{"formula": "HfWN", "sg": "P31m", "case": "+0.8% biaxial strain in the (11-20) plane", "xc": "r²SCAN", "cell volume per atom [Å³/atom]": 13.6}
{"formula": "CuScO2", "sg": "P-6m2", "case": "at 5 GPa", "xc": "GGA-PBEsol", "cell volume per atom [Å³/atom]": 11.7, "expt.": "CuScO2 (P63/mmc) at ambient pressure: volume 12.74 Å³/atom (290 K, diffraction)"}
{"formula": "NaPt₂S₃", "sg": "R-3m", "xc": "MACE-MPA-0 (machine-learned potential)", "cell volume per atom [Å³/atom]": 21.0}
{"formula": "Cd₂Hg₂SSeTe₂", "sg": "Pmm2", "xc": "GGA-PBE", "cell volume per atom [Å³/atom]": 32.4}
{"formula": "TaMo", "sg": "Cmmm", "xc": "GGA-PBEsol", "cell volume per atom [Å³/atom]": 16.4}
{"formula": "Sn₂Si₅C₂Ge₅", "sg": "R3m", "case": "-1% axial strain in the [0001] direction", "xc": "GGA-PBE", "cell volume per atom [Å³/atom]": 20.3}
{"formula": "SiGe", "sg": "Pmm2", "xc": "MACE-MPA-0 (machine-learned potential)", "cell volume per atom [Å³/atom]": 21.7}
{"formula": "Ga3P2As", "sg": "Cc", "case": "-1% biaxial strain in the (001) plane", "xc": "GFN1-xTB (tight binding)", "cell volume per atom [Å³/atom]": 22.6}
{"formula": "Mn₃RuSn₄", "sg": "R3", "case": "pressurized to 4 GPa", "xc": "GGA-PBE", "cell volume per atom [Å³/atom]": 16.9}
{"formula": "ScInN2", "sg": "R-3m", "xc": "GGA-PBEsol", "cell volume per atom [Å³/atom]": 11.9}
{"formula": "HfSnO₄", "sg": "P-3m1", "case": "(0001) in-plane biaxial strain of +1%", "xc": "PBE+D3(BJ)", "cell volume per atom [Å³/atom]": 14.0}
{"formula": "W₂MoO₉", "sg": "Cmmm", "xc": "PET-OMat-S (machine-learned potential)", "cell volume per atom [Å³/atom]": 15.5}